Computed values

- rutile-type tellurium(IV) oxide: PET-OMat-S (machine-learned potential) mean atomic volume 14.8 Å^3/atom [lab value: volume 14.50 Å³/atom (diffraction)]
- gallium(III) arsenide, +3% uniaxial strain along [110]: PBEsol0 calculated minimum direct band gap 1.255 eV [lab value: unstrained GaAs (sphalerite, F-43m): band gap 1.43 eV (at Γ)]
- WCu in R-3m: DFT-r2SCAN theoretical density 14.53 g/cm^3, nearest-neighbor distance averaged over all atoms 2.687 Å, cell parameter a 2.687 Å, c lattice constant 13.56 Å, ⟨dNN⟩ (W site, 12-fold coordination) 2.714 Å
- Cd2HgZnS4 in P3m1, +0.8% biaxial strain in the (0001) plane: DFT-r2SCAN cell parameter a 4.100 Å, c lattice constant 13.36 Å, theoretical density 5.283 g/cm^3, nearest-neighbor distance averaged over all atoms 2.476 Å, minimum first-shell distance around Cd 2.531 Å, largest Cd–ligand distance in the first coordination shell 2.539 Å
- hcp iridium in P63/mmc: DFT-PBEsol electronic DOS in a window of about ±0.2 eV centered on the Fermi energy 1.156 states/eV per atom
- Ga3Al2BN6 in Cm: optB88-vdW calculated band gap Eg 3.03 eV
- MnIn2O4 in Fd-3m, +0.75% biaxial strain in the (001) plane: PBE+U net magnetization 0.00 Bohr magnetons per atom
- gallium(II) telluride, freestanding sheet: HSE06@PBE calculated band gap Eg 2.20 eV
- In2GaAlSe6 in Cm: MACE-MPA-0 (machine-learned potential) mean atomic volume 25.4 Å^3/atom
- PbBi in P4/mmm, -3% biaxial strain in the (110) plane: PET-OMAD-S (machine-learned potential) strain energy Es 5.397 meV atom⁻¹, mean in-plane stress σ∥ (positive = tensile) -1.051 GPa
- LiCoVF6 in P321: PBE+U ΔEf -2.94 eV/atom
- CdNiCl4 in C2/m, +2.4% uniaxial strain along [010]: LDA (VWN)+U largest local spin magnetic moment μ_spin 1.721 μ_B
- TiSi2O6 in C2/c: GLLB-SC (remark: doubtful) hole eff. mass (directional harmonic avg.) 2.351 m_e
- Cu2GaScO4 in P-3m1: DFT-PBEsol (remark: without LO-TO splitting) top zone-centre optical mode 744 cm^-1
- KPdNiF5 in Imma: PBE+U net magnetization 0.00 Bohr magnetons per atom
- Hf2NbTiO8 in P-42m, +1.5% biaxial strain in the (001) plane: DFT (LDA) (remark: doubtful) electronic DOS in a window of about ±0.4 eV centered on the Fermi energy 0.373 states/eV per atom